First-principles data

Formula; Symmetry; Case; Functional; Remark; Result; lab value
6H-silicon carbide; P6_3mc; initial symmetry P63mc; DFT (LDA); doubtful: it includes the strain energy of another functional's geometry; formation energy per atom -0.3 eV atom⁻¹; formation enthalpy = -65.2 kJ/mol (6H, 298 K)
CLi; Immm; -; DFT-PBEsol; -; volume 11 A^3/atom; volume = 11.99 Å³/atom (diffraction)